First-principles data

formula & symmetry & case & lab value & functional & remark & calculated lowest direct band-gap energy E_dir [eV] \\
\hline
(0001) yttrium sesquioxide surface & R-3c & 5.1 Å film & bulk Y2O3 (Ia-3): band gap = 5.6 eV (approximate) & DFT-HSE06 & - & 3.480 \\
LiGaO2 & I41/amd & (001) surface, 10.7 Å film & bulk LiGaO2 (orthorhombic, Pna21): band gap = 5.6 eV & DFT-HSE06 & - & 3.800 \\
α-platinic oxide & P6_3mc & 2D sheet, 2 layers & - & HSE06@PBE & - & 3.585 \\
(111) fluorite cadmium difluoride surface & Fm-3m & 12.7 Å film & bulk CdF2 (Fm-3m): smallest direct gap = 8.7 eV & HSE06@PBE & - & 5.331 \\
(11-20) KScO2 surface & R-3m & 9.6 Å film & - & DFT-HSE06 & - & 3.688 \\
CaSO4 & F-43m & - & - & PBE0@PBE & - & 7.447 \\
(100) α-PbO2-type germanium(IV) oxide surface & - & 6.5 Å film & bulk GeO2 (rutile, P42/mnm): band gap = 4.68 eV & HSE06@PBE & - & 3.743 \\
Ge2N2O & Cmc21 & (110) surface, 19.7 Å film & - & PBE0@PBE & - & 4.502 \\
Ge4Si & C2/m & - & Si0.2Ge0.8 (hexagonal (lonsdaleite, 2H) random alloy, P63/mmc): band gap = 0.57 eV (nanostructure, 4 K, photoluminescence) & DFT (LDA) & doubtful: the gap is so narrow that the bands may be crossed or inverted & 0.058 \\
(101) yttrium oxide chloride surface & P4/nmm & 13.2 Å film & - & HSE06@PBE & - & 5.869 \\
(110) CsTlClI surface & P4mm & 10.6 Å film & - & DFT (LDA) & - & 2.778 \\
(10-10) 2H-aluminium nitride surface & - & 8.1 Å film & bulk AlN (2H, P63mc): band gap = 6.2 eV (direct) & PBE+D3 & - & 2.635 \\
diantimony triselenide & Pnma & 2D sheet, 2 layers & bulk Sb2Se3 (orthorhombic, Pnma): smallest direct gap = 1.17 eV (298 K) & PBE0@PBE & - & 1.944 \\
ordered W0.5Mo0.5STe & Cm & 2D sheet, 2 layers & - & rev-vdW-DF2 & - & 1.252 \\
(010) ditantalum pentoxide surface & Pmmn & 19.5 Å film & bulk Ta2O5 (Amm2): band gap = 4.0 eV (powder, diffuse reflectance) & HSE06@PBE & - & 3.791 \\
(10-10) B4 zinc monoxide surface & - & 5.6 Å film & bulk ZnO (P63mc): band gap = 3.2 eV (bulk) & HSE06@PBE & - & 3.004 \\
GeTiO3 & R-3 & - & - & DFT (LDA) & - & 1.405 \\
α-CdSO4 & Pmn21 & - & - & PBE+D3 & - & 3.275 \\
(010) monoclinic hafnium(IV) oxide surface & - & 10.3 Å film & bulk HfO2 (monoclinic, P21/c): smallest direct gap = 5.61 eV (powder, 300 K, diffuse reflectance) & DFT-PBE & - & 2.167 \\
ordered In0.5Ga0.5Te & Pm & 2D sheet, 1 layer & - & DFT-HSE06 & - & 2.268 \\
InGaMgO4 & R3m & (11-20) surface, 5.0 Å film & - & DFT-PBEsol & - & 1.635 \\
(11-20) ordered Ga0.25Al0.75P0.25As0.75 surface & R3m & 8.0 Å film & - & PBE+D3(BJ) & - & 1.531 \\
low quartz (silicon(IV) oxide) & - & (10-10) surface plane, 7.2 Å film & bulk SiO2 (P42/mnm): optical gap = 8.75 eV (single crystal, 290 K, optical absorption threshold) & HSE06@PBE & - & 3.902 \\
(010) ordered AlP0.5As0.25Sb0.25 surface & Cm & 6.1 Å film & - & HSE06@PBE & doubtful: the step to a band edge, which was taken from another method's bands, may not hold here & 0.839 \\
Sb2Se2Te & R-3m & - & - & WC & doubtful: the gap is so narrow that the bands may be crossed or inverted & 0.075 \\
vacancy-ordered double perovskite Cs2SnCl6 & Fm-3m & (110) surface, 3.7 Å film & bulk Cs2SnCl6 (Fm-3m): optical gap = 4.89 eV (powder, diffuse reflectance) & HSE06@PBE & - & 4.522 \\
CuPt-ordered AlGaAs2 & R3m & (11-20) surface, 12.2 Å film & - & HSE06@PBE & - & 1.769 \\
Pb5Se3Te2 & C2/m & - & - & DFT (LDA) & - & 0.308 \\
Mg2ZnO3 & I4/mmm & (001) surface, 6.3 Å film & - & DFT-PBEsol & - & 3.120 \\
(010) ordered Cd0.25Hg0.5Zn0.25S surface & Cm & 4.1 Å film & - & HSE06@PBE & - & 2.586 \\
(110) B2 rubidium iodide surface & - & 9.2 Å film & bulk RbI (rocksalt, Fm-3m): band gap = 6.1 eV & DFT-HSE06 & - & 4.098 \\
α-PbO & P4/nmm & - & smallest direct gap = 2.84 eV (300 K, optical absorption) & DFT (LDA) & - & 2.138 \\